TlLaZnSe<sub>3</sub> (#63) / r2SCAN+rVV10 / field gradient Vzz (Tl): -4.15 ×10²¹ V/m² / field gradient's asymmetry (Tl): 0.46 / field gradient Vzz (La): 5.27 ×10²¹ V/m² / field gradient's asymmetry (La): 0.01 / quadrupole coupling size (La): 26.2 MHz / highest NQR line (La): 5.62 MHz
ordered ZnTe<sub>0.5</sub>S<sub>0.5</sub> (#8) / GW (G0W0 from r2SCAN) / theoretical band gap: 2.39 eV [experiment: ZnTe0.5S0.5 (alloy): band gap = 2.36 eV]
Y<sub>3</sub>TaPd<sub>12</sub> (#123) / DFT (r2SCAN) / reflectance (450 nm): 55 % / reflectance (550 nm): 54 % / reflectance (633 nm): 56 % / reflectance (650 nm): 56 %
YZr<sub>2</sub>P<sub>3</sub> (#71) / DFT (r2SCAN) / wavelength (dip in reflectance): 620 nm / reflectance (dip in reflectance): 30 %
ReRaO₄ (I4₁/a) / DFT (r2SCAN) / field gradient Vzz (O): 4.64 ×10²¹ V/m² / field gradient's asymmetry (O): 0.85 / quadrupole coupling size (O): 2.87 MHz / highest NQR line (O): 0.778 MHz
Zn<sub>2</sub>(SO<sub>3</sub>)(SO<sub>4</sub>) (#2) / DFT (r2SCAN) / elastic constant (C11): 73.4 GPa / elastic constant (C12): 64.9 GPa / elastic constant (C13): 49.9 GPa / elastic constant (C22): 108 GPa / elastic constant (C23): 59.0 GPa / elastic constant (C33): 146 GPa
TaPt<sub>3</sub> (#11) / DFT (r2SCAN) / nearest neighbours (Ta–Pt): 2.73 Å / nearest neighbours (Pt–Pt): 2.76 Å
Zr2CuAu (Pmma) / DFT (r2SCAN) / formation energy: -0.34 eV per atom
La4Cu3Zn (Pmm2) / DFT (r2SCAN) / reflectance (450 nm): 50 % / reflectance (550 nm): 65 % / reflectance (633 nm): 65 % / reflectance (650 nm): 65 %
Sc<sub>4</sub>Cu<sub>3</sub>Au (#47) / DFT (r2SCAN) / theoretical band gap: 0.00 eV
T′-phase praseodymium cuprate / DFT (r2SCAN) / bulk modulus: 146 GPa [experiment: bulk modulus = 165 GPa (powder, 30 K, X-ray diffraction under pressure)]
D023-ZrGa<sub>3</sub> (#139) / DFT (r2SCAN) / colour CIELAB (L*): 83 / colour CIELAB (a*): -2 / colour CIELAB (b*): 0.00 / colour CIELAB (C*): 2
Chevrel phase HoMo<sub>6</sub>Se<sub>8</sub> / DFT (r2SCAN) / mean interband ε2 from 800 to 2500 nm: 3.8
Y<sub>5</sub>In<sub>2</sub>Te<sub>2</sub> (#64) / r2SCAN+rVV10 / electrons per atom (filled shells, Y 4d): 2.1 / band centre from the Fermi level (filled shells, Y 4d): -2.11 eV / electrons per atom (filled shells, In 5s): 1.1 / band centre from the Fermi level (filled shells, In 5s): -5.84 eV / electrons per atom (filled shells, In 5p): 2.6 / band centre from the Fermi level (filled shells, In 5p): -1.76 eV
Rb<sub>3</sub>AgCu<sub>2</sub>Cl<sub>8</sub> (#164) / r2SCAN+rVV10 / formation energy: -1.41 eV per atom
CaZnGeO<sub>4</sub> (#63) / DFT (r2SCAN) / mean electron effective mass: 0.35 electron masses
La2Cu2Al (Immm) / DFT (r2SCAN) / width of hyperbolic range: 0.00 eV / mean interband ε2 from 800 to 2500 nm: 45
La<sub>2</sub>Au<sub>4</sub>Al<sub>3</sub>Si (#115) / DFT (r2SCAN) / volume: 20.5 Å³ per atom
Y2Ru2Zn15 (R-3m) / DFT (r2SCAN) / volume: 15.3 Å³ per atom
AuGe (P63/mmc) / DFT (r2SCAN) / states at the Fermi level per eV per atom of its element (Au 5d): 0.099 / states at the Fermi level per eV per atom of its element (Ge 4s): 0.070 / states at the Fermi level per eV per atom of its element (Ge 4p): 0.42
Cs4CaNp3O12 (Im-3m) / r2SCAN+U / theoretical band gap with spin-orbit coupling: 1.31 eV
Ag<sub>2</sub>CdSiSeS<sub>3</sub> (#8) / DFT (r2SCAN) / elastic constant (C11): 92.5 GPa / elastic constant (C12): 39.5 GPa / elastic constant (C13): 52.2 GPa / elastic constant (C22): 83.5 GPa / elastic constant (C23): 49.4 GPa / elastic constant (C33): 74.9 GPa
SrScPd<sub>2</sub>Al (#119) / DFT (r2SCAN) / resistivity times mean free path along worst axis: 18.1 ×10⁻¹⁶ Ω m²
FePaSi<sub>2</sub>O<sub>8</sub> (#119) / r2SCAN+U / electrons per atom (filled shells, Fe 3d): 5.6 / band centre from the valence band top (filled shells, Fe 3d): -6.27 eV / electrons per atom (filled shells, Pa 6d): 1.6 / band centre from the valence band top (filled shells, Pa 6d): -3.70 eV / electrons per atom (filled shells, Pa 5f): 1.4 / band centre from the valence band top (filled shells, Pa 5f): -2.26 eV
Mg2PH (R-3m) / DFT (r2SCAN) / mean electron effective mass: 0.43 electron masses
Ir<sub>2</sub>TaIn (#123) / DFT (r2SCAN) / nearest neighbours (Ir–Ta): 2.75 Å / nearest neighbours (Ir–In): 2.87 Å
V<sub>2</sub>WRu<sub>3</sub> (#123) / DFT (r2SCAN) / theoretical band gap with spin-orbit coupling: 0.00 eV
SrZn<sub>2</sub>InSn (#107) / DFT (r2SCAN) / resistivity times mean free path along worst axis: 42.6 ×10⁻¹⁶ Ω m²
BaIrBi<sub>2</sub> (#63) / r2SCAN+rVV10 / theoretical band gap with spin-orbit coupling: 0.00 eV
Ba<sub>3</sub>As<sub>2</sub>O (#55) / r2SCAN+rVV10 / electron density of states mass: 2.3 m_e / effective density of conduction states at 300 K: 9e+19 per cm³ / distance to the next conduction band: 0.00 eV / hole mass: 0.55 m_e / hole density of states mass: 0.69 m_e / effective density of valence states at 300 K: 1.4e+19 per cm³
ordered Na<sub>0.5</sub>Li<sub>0.5</sub>PbBr<sub>3</sub> (#146) / r2SCAN+rVV10 / mean electron effective mass: 1.50 electron masses
C15H11Cl2NO2 (P-1) / hybrid DFT (HSE06) / theoretical band gap: 3.17 eV